First-principles data

Task: estimate the GGA-PBEsol result for hexagonal LaAg2 (P6/mmm, #191).
Answer: V/N 23.4 Å³/atom

Task: estimate the GGA-PBE result for trigonal PbSi3C4 (P3m1, #156).
Answer: V/N 12.3 Å³/atom

Task: estimate the GFN1-xTB (tight binding) result for orthorhombic In4P2AsSb (Pmm2, #25).
Answer: V/N 28.7 Å³/atom

Task: estimate the DFT-LDA result for TiSi2O6 (C222).
Answer: V/N 15.5 Å³/atom

Task: estimate the GGA-PBE result for monoclinic InGa3Al2N6 (Cm, #8) ((001) in-plane biaxial strain of -1.5%).
Answer: V/N 11.8 Å³/atom

Q: What does GGA-PBEsol give for tetragonal SrLaFe2O6 (P4/mmm, #123) (uniaxial strain ∥ [001]: +2%)?
A: The V/N is 11.1 Å³/atom.

Task: estimate the GGA-PBEsol result for monoclinic LiAgF4 (P2_1/c, #14) (uniaxial strain ∥ [100]: +4.5%).
Answer: V/N 13.6 Å³/atom

Task: estimate the GGA-PBE result for tetragonal VNbC2 (P4/mmm, #123).
Answer: V/N 10.3 Å³/atom

Task: estimate the PET-MAD-S 1.6 (machine-learned potential) result for orthorhombic silver copper sulfide (Cmcm, #63).
Answer: V/N 18.0 Å³/atom
In experiments on it, the volume is 18.00 Å³/atom (diffraction).

Task: estimate the DFT-LDA result for alpha-tin selenide.
Answer: V/N 25.2 Å³/atom
Experiment gives SnSe (Fm-3m) a volume of 27.27 Å³/atom (diffraction).

Task: estimate the GGA-PBE result for alpha-nickel(II) sulfide (P6_3/mmc, #194) ((0001) in-plane biaxial strain of -1.2%).
Answer: V/N 13.2 Å³/atom
When unstrained NiS (P63/mmc) is measured, the volume is 13.60 Å³/atom (diffraction).

Q: What does PET-OMat-S (machine-learned potential) give for K3NaCr2O8 (P-3m1)?
A: The V/N is 16.7 Å³/atom.
In experiments on it, the volume is 15.96 Å³/atom (diffraction).

Q: What does DFT-LDA give for tetragonal YSc2GaN4 (I4/mmm, #139)?
A: The V/N is 11.4 Å³/atom.

Q: What does GGA-PBEsol give for Sr5OSe4 (I4/mmm)?
A: The V/N is 27.6 Å³/atom.

Task: estimate the GGA-PBE result for trigonal CdHgSSe (P3m1, #156).
Answer: V/N 28.4 Å³/atom

Task: estimate the PET-OMat-S (machine-learned potential) result for rhombohedral CaHgFe4O8 (R3m, #160).
Answer: V/N 12.5 Å³/atom

Task: estimate the GGA-PBEsol result for monoclinic HfZrSi2 (P2_1/m, #11).
Answer: V/N 17.0 Å³/atom

Task: estimate the GGA-PBEsol result for orthorhombic NaTlZn2Cl6 (Pmm2, #25) (at 5 GPa).
Answer: V/N 20.8 Å³/atom

Q: What does GFN1-xTB (tight binding) give for orthorhombic ScB3N4 (Imm2, #44) (at 3 GPa) (remark: doubtful: it relaxed to a cell whose proportions differ from the given one's by over 8%)?
A: The V/N is 8.3 Å³/atom.

Task: estimate the GGA-PBEsol result for tetragonal Mg5S4Se (I-4m2, #119).
Answer: V/N 23.2 Å³/atom

Task: estimate the GGA-PBEsol result for rhombohedral InScGaAlO6 (R3, #146) (uniaxial strain ∥ [0001]: +1.5%).
Answer: V/N 10.7 Å³/atom

Task: estimate the GGA-PBEsol result for cubic AgCu2Al (F-43m, #216) (at 1.5 GPa).
Answer: V/N 13.3 Å³/atom

Task: estimate the GFN1-xTB (tight binding) result for tetragonal CSi9 (I-4, #82).
Answer: V/N 19.3 Å³/atom

Q: What does PET-OMat-S (machine-learned potential) give for rhombohedral PdCoOS (R3m, #160) (uniaxial strain ∥ [0001]: -1.2%)?
A: The V/N is 13.2 Å³/atom.

Task: estimate the GGA-PBEsol result for orthorhombic Co4GeSi (Pmn2_1, #31).
Answer: V/N 10.6 Å³/atom

Q: What does GGA-PBE give for GaAl2Sb3 (Imm2) (-1% uniaxial strain along [010])?
A: The V/N is 30.0 Å³/atom.

Task: estimate the PET-OMat-S (machine-learned potential) result for cubic cesium germanium bromide (Pm-3m, #221) (at 0.5 GPa).
Answer: V/N 34.7 Å³/atom

Q: What does GGA-PBEsol give for tetragonal Ba2TiZrO6 (P4/mmm, #123)?
A: The V/N is 13.6 Å³/atom.

Task: estimate the r2SCAN meta-GGA result for rhombohedral KAsSiO (R3m, #160).
Answer: V/N 32.1 Å³/atom

Q: What does PET-OMAD-S+D3(BJ) (machine-learned potential) give for tetragonal Ba4ZrTiSn2O12 (I4/mmm, #139) ((100) in-plane biaxial strain of +1%)?
A: The V/N is 13.7 Å³/atom.

Q: What does GGA-PBEsol give for trigonal Ni4Ag5Sn3 (P3m1, #156)?
A: The V/N is 15.6 Å³/atom.

Q: What does GGA-PBEsol give for WMo2GeSi5 (Cm) (-3.6% uniaxial strain along [010])?
A: The V/N is 13.2 Å³/atom.